Calculated properties

At the B3LYP level, silver thiophosphate (Ag3PS4) (Pmn21) (strained +6.75% in shear between [001] and [010]) shows a computed band gap of 2.6 eV. When unstrained Ag3PS4 (Pmn21) is measured, the band gap is 2.43 eV (powder, diffuse reflectance).